Calculated properties

TaNbRu₅Pt [Pmm2, no. 25] was studied in PBE, where its ΔEf equals -0.30 eV/atom.
Within PBE, PrCr₂B₂ [Fddd, no. 70] is found to have a ΔEf of -0.01 eV/atom.
Within r2SCAN, Nb₄RuAlC₂ [P3̄m1, no. 164] is found to have a ΔEf of -0.53 eV/atom.
Within PBE+D3, ordered AlP₀.₅Sb₀.₅ [R3m, no. 160] (remark: doubtful: it includes the strain energy of another functional's geometry) is found to have a ΔEf of -0.32 eV/atom.
CoCuSbAs [P3m1, no. 156] was studied in WC (remark: doubtful: it includes the strain energy of another functional's geometry), where its ΔEf equals -0.07 eV/atom.
GaAlAsSb [R3m] was studied in PBEsol, where its ΔEf equals -0.23 eV/atom.
Within PBEsol, CdBe5Sb4 [P-42m] is found to have a ΔEf of 0.45 eV/atom.
CuAlTe₂ [Amm2, no. 38] was studied in PET-MAD-S 1.6 (machine-learned potential) (remark: doubtful: it includes the strain energy of another functional's geometry), where its ΔEf equals -0.13 eV/atom.
In5P2As3 [R3m] was studied in PET-OMat-S (machine-learned potential), where its ΔEf equals -0.23 eV/atom.
Within PBE, Ti3Nb3Al2C4 [P-3m1] (remark: doubtful: it includes the strain energy of another functional's geometry) is found to have a ΔEf of -0.76 eV/atom.
CuH₂OCl [Cmcm, no. 63] was studied in PBEsol, where its ΔEf equals -0.74 eV/atom.
In experiments on PdO (P42/mmc), the formation enthalpy is -112.6 kJ/mol (298 K). PdO [F4̄3m, no. 216] was studied in PBE (remark: doubtful: a missing or small moment may come from starting with too little spin, or none), where its ΔEf equals 0.20 eV/atom.
As measured, LaZn2 (Imma) has a formation enthalpy of -101.1 kJ/mol (powder, 298 K, solution calorimetry in liquid tin). Within PBE+D3, LaZn₂ [Imma, no. 74] is found to have a ΔEf of -0.33 eV/atom.
PrCo₂C₂ [Fddd, no. 70] was studied in PBE, where its ΔEf equals -0.10 eV/atom.
As measured, HfC (cubic, Fm-3m) has a formation enthalpy of -225.9 kJ/mol (298 K). HfC [P6₃/mmc, no. 194] was studied in revTPSS, where its ΔEf equals -0.78 eV/atom.
Within PBEsol, cubic Sr2NiWO6 [Fm-3m] is found to have a ΔEf of -2.40 eV/atom.
BaFe2HfO6 [R-3c] was studied in PBE+U, where its ΔEf equals -2.70 eV/atom.
Rb₂NaGdCl₆ [Fm3̄m, no. 225] was studied in PBE+U, where its ΔEf equals -2.48 eV/atom.
Within SevenNet-l3i5 (machine-learned potential), Ni₉Sn₂Sb [I4/mmm, no. 139] is found to have a ΔEf of -0.19 eV/atom.
Within PET-OMat-S (machine-learned potential), NbWCo₄ [P6̄m2, no. 187] is found to have a ΔEf of -0.06 eV/atom.
Within PBE+D3(BJ), PbSnAs₂ [R3m, no. 160] is found to have a ΔEf of 0.09 eV/atom.
Sc2YN3 [Immm] was studied in PET-OMAD-S (machine-learned potential), where its ΔEf equals -1.97 eV/atom.
Al₄SbN₃ [Cm, no. 8] was studied in r2SCAN, where its ΔEf equals -0.81 eV/atom.
Measurements on MgSiO3 (orthoenstatite, Pbca) find a formation enthalpy of -1546 kJ/mol (298 K). Within LDA, MgSiO₃ [R3c, no. 161] (remark: doubtful: it includes the strain energy of another functional's geometry) is found to have a ΔEf of -3.00 eV/atom.
HfMo3O8 [Immm] was studied in BLYP (remark: doubtful: it includes the strain energy of another functional's geometry), where its ΔEf equals -2.37 eV/atom.
Within PBE+U, Eu₅Sn₂As₆ [Pbam, no. 55] is found to have a ΔEf of -0.90 eV/atom.
Ga4TeSe3 [P3m1] was studied in PBE+rVV10L (remark: doubtful: it includes the strain energy of another functional's geometry), where its ΔEf equals -0.48 eV/atom.
YAlN₂ [P3m1, no. 156] was studied in LDA (remark: doubtful: it includes the strain energy of another functional's geometry), where its ΔEf equals -1.53 eV/atom.
Within LDA, ordered HfS₁.₅Se₀.₅ [P3m1, no. 156] (remark: doubtful: it includes the strain energy of another functional's geometry) is found to have a ΔEf of -1.69 eV/atom.
ordered FeS₀.₅Se₀.₅ [P4mm, no. 99] was studied in SevenNet-l3i5 (machine-learned potential) (remark: doubtful: it includes the strain energy of another functional's geometry), where its ΔEf equals -0.41 eV/atom.
Within MACE-MPA-0 (machine-learned potential), In3AlSb4 [R3m] is found to have a ΔEf of -0.12 eV/atom.
Measurements on YAg2 (I4/mmm) find a formation enthalpy of -79.8 kJ/mol, or -0.2757 eV/atom (high-temperature direct synthesis calorimetry). YAg₂ [I4/mmm, no. 139] was studied in PBEsol, where its ΔEf equals -0.36 eV/atom.